PBEsol predicts that tetragonal NbAl in I4$_{1}$/amd has a density of 6.041 g/cm³, an avg. NN distance r$_{NN}$ of 2.763 Å, a unit-cell edge length a of 3.907 Å, a unit-cell parameter c of 8.637 Å and an average Nb-site bond length (12 nearest neighbors) of 2.862 Å.

HSE06@PBE predicts that orthorhombic lithium iodide in Cmcm (constrained to the InI lattice) has a calculated bandgap energy of 3.76 eV. Experimentally, unstrained LiI (Fm-3m) has a band gap of 6.0 eV.

PW91 gives L12 TiRh$_{3}$ an atomic volume of 14.3 Å^3/atom. Experimentally, TiRh3 (Pm-3m) has a volume of 13.96 Å³/atom (diffraction).

PBEsol gives Nb$_{2}$CSn MAX phase in P6$_{3}$/mmc a unit-cell edge length a of 3.232 Å, a unit-cell parameter c of 13.75 Å, a density of 8.451 g/cm³ and an avg. NN distance r$_{NN}$ of 2.380 Å. Experimentally, it has a = 3.2, c = 13.8 Å and a density of 8.4 g/cm³.

PBE0@PBE predicts that beta-cristobalite silica in I$\bar{4}$2d (uniaxially strained by +2% along [001]) has a calculated minimum vertical band gap of 8.343 eV. When unstrained SiO2 (P42/mnm) is measured, the optical gap is 8.75 eV (single crystal, 290 K, optical absorption threshold).

MACE-MPA-0 (machine-learned potential) predicts that rock-salt lanthanum arsenide has a bulk modulus K of 62 GPa. Experimentally, it has a bulk modulus of 92 GPa.

PBEsol gives trigonal lithium zirconium nitride in P$\bar{3}$m1 (-0.8% isotropic strain within the (0001) plane) a bulk modulus K of 145 GPa.

PBEsol predicts that orthorhombic ordered W$_{0.5}$Mo$_{0.5}$Si$_{2}$ in Cmmm has a polycrystalline longitudinal sound velocity of 7.730 km/s, a transverse wave speed c$_{T}$ in a polycrystalline solid of 4.898 km/s and a Debye temperature Θ$_{D}$ from the average sound velocity of 676.8 K.